According to MS-B86bl, Mg3ZnO4 (Cmmm, orthorhombic) (under 6 GPa pressure) has a volume of 9.4 Å³/atom. According to r²SCAN-L, V2Pd (P4/nmm, tetragonal) (under 2 GPa pressure) has a volume of 13.8 Å³/atom. At the HISS level, C11b Cr2Al (+0.8% isotropic strain within the (110) plane) shows a volume of 12.2 Å³/atom. According to WC, carborundum (P42/mnm, tetragonal) (+1.6% isotropic strain within the (001) plane) has a volume of 11.1 Å³/atom. In the lab, unstrained SiC (51-layer polytype, R3m) shows a volume of 10.34 Å³/atom (diffraction).